When GeS2 (I-42d) is measured, the volume is 22.88 Å³/atom (diffraction). At the SevenNet-l3i5 (machine-learned potential) level, hexagonal GeS2 (P6_222, no. 180) shows an average volume per atom of 31 Å³/atom.

According to PET-OMAD-S (machine-learned potential), rhombohedral ZnPb4Se4S4 (R3m, no. 160) has an average volume per atom of 26 Å³/atom.

According to MACE-MPA-0 (machine-learned potential), hexagonal CuZn2O3 (P6_3mc, no. 186) has an average volume per atom of 12 Å³/atom.

According to PET-MAD-S 1.6 (machine-learned potential), La2Au4GaSb (R-3m) has an average volume per atom of 23 Å³/atom.